WVSiN [Pmm2] by PBE (remark: doubtful) => V/N 12.3 Å³/atom
hexagonal AlB$_{7}$P$_{8}$ [#187] by GFN1-xTB (tight binding) => V/N 17.2 Å³/atom
rhombohedral BiCsF$_{6}$ [#148] by LDA => V/N 16.5 Å³/atom [experiment: volume = 18.78 Å³/atom (diffraction)]
HfO2 [Pca21] by MACE-MPA-0 (machine-learned potential) => V/N 11.2 Å³/atom [experiment: HfO2 (P21/c): volume = 11.53 Å³/atom (diffraction)]
trigonal HfSiO$_{4}$ [#164] by PBE => V/N 22.7 Å³/atom [experiment: HfSiO4 (I41/amd): volume = 10.73 Å³/atom (diffraction)]
rock salt CsF [#225] by PET-OMAD-S (machine-learned potential) => V/N 26.3 Å³/atom [experiment: volume = 27.11 Å³/atom (diffraction)]
SnGe7Si4 [P3m1], +3% biaxial strain in the (0001) plane by PBEsol => V/N 23.9 Å³/atom
thortveitite-type Sc$_{2}$Si$_{2}$O$_{7}$, (001) plane strained biaxially by -2% by PBE => V/N 11.6 Å³/atom [experiment: unstrained Sc2Si2O7 (C2/m): volume = 11.47 Å³/atom (diffraction)]